Computed values

[PBEsol] L12 TiZn3: lattice constant a = 3.850 Å, density = 7.098 g/cm³, mean distance to the nearest neighbour = 2.723 Å, shortest distance between two atoms = 2.723 Å; vs experimental value: a = 3.932 Å (Cu3Au type (L1_2), X-ray diffraction)
[PBEsol] PdSeS(001) slab (P21/c, no. 14), 8.4 Å film: theoretical band gap = 0.00 eV; vs experimental value: bulk PdSeS (alloy, Pbca): band gap = 0.65 eV
[PBEsol] Si3Ge2Sn (P3m1, no. 156): shear modulus (Hill average) = 47.70 GPa, Young's modulus (Hill average) = 117.5 GPa, elastic constant C11 = 142.1 GPa, elastic constant C12 = 40.79 GPa, elastic constant C13 = 34.07 GPa
[PBEsol] NbVO5 (Cm), (010) surface, 3.7 Å film: surface energy = 0.51 J/m2
[HSE06] CsAlBr4 (cesium tetrabromoaluminate) (Pnma, no. 62), (100) surface plane, 12.6 Å film: ionization energy = 7.68 eV
[r2SCAN] Zr4S2Se3Te3 (P3m1, no. 156), neutral Se vacancy (site 3 of 3), 48-atom cell (remark: doubtful): net spin moment of the cell = 0.185 μB, largest spin moment on one atom = 0.010 μB
[HSE06@PBE] rock salt magnesium sulphide(001) slab (Fm-3m, no. 225), 15.5 Å film: theoretical smallest direct gap = 4.178 eV
[PBEsol] YPbPS(110) slab (P4/mmm, no. 123), 5.7 Å film: ionization energy = 3.16 eV
[r2SCAN] Al3PAs2(11-20) slab (P3m1, no. 156), 4.0 Å film: electron affinity = 3.61 eV
[HSE06@PBE] YNbO4 (yttrium niobate) (P21, no. 4): theoretical band gap = 4.57 eV; vs experimental value: YNbO4 (monoclinic fergusonite, C2/c): band gap = 4.55 eV (powder, UV-vis diffuse reflectance)
[PBEsol] CoNiSi4(11-20) slab (R-3m, no. 166), 3.8 Å film (remark: doubtful: it includes the strain energy of another functional's geometry): surface energy = 1.75 J/m2
[PBE+D3] quartz-type germanium oxide, F-for-O substitution, 1 in 18 (remark: doubtful: it includes the strain energy of another functional's geometry): substitution energy = 0.93 eV
[PBE] TaNbCN (R3m, no. 160): density of states within about 0.2 eV of the Fermi level = 0.293 states/eV per atom, mean Fermi velocity = 7.966 10⁵ m/s
[WC] IrCu3Al8 (C222, no. 21): density of states within about 0.4 eV of the Fermi level = 0.379 states/eV per atom
[LDA] NiCuAl (Imm2, no. 44): density of states within about 0.2 eV of the Fermi level = 0.478 states/eV per atom, mean Fermi velocity = 6.237 10⁵ m/s
[PBE+D2] Sc2In (P63/mmc), (11-20) surface, 7.6 Å film: work function = 3.82 eV
[r2SCAN+rVV10] MgZn3O4 (Cmc21) (remark: doubtful: it includes the strain energy of another functional's geometry): formation energy = -2.01 eV/atom
[LDA] CdSbSe3, nanosheet: ionization energy = 5.69 eV
[PBE] ordered GaP0.2Sb0.8 (R3m, no. 160), Ge-for-Ga substitution (site 3 of 5), 20% Ge (remark: doubtful): density of states within about 0.4 eV of the Fermi level = 0.249 states/eV per atom
[PBEsol] Nb5C2N3 (P-6m2, no. 187), neutral N vacancy (site 2 of 2), 40-atom cell, from the pure elements: formation energy = 4.43 eV
[PBE] AlYO3 (P3m1, no. 156): theoretical smallest direct gap = 3.347 eV
[PET-OMat-S (machine-learned potential)] RuNiGe2 (Pmn21, no. 31): lowest optical phonon at the zone centre (negative if imaginary) = 95.74 cm⁻¹
[PBE] diamond cubic silicon(001) slab (Fd-3m, no. 227), 5.4 Å film, hydrogen-capped (remark: doubtful: it includes the strain energy of another functional's geometry): surface energy relative to the bulk and H2 molecules = 0.496 J/m²
[PBEsol] MgFeO2(11-20) slab (R-3m, no. 166), 7.4 Å film: net magnetic moment = 1.00 μB/atom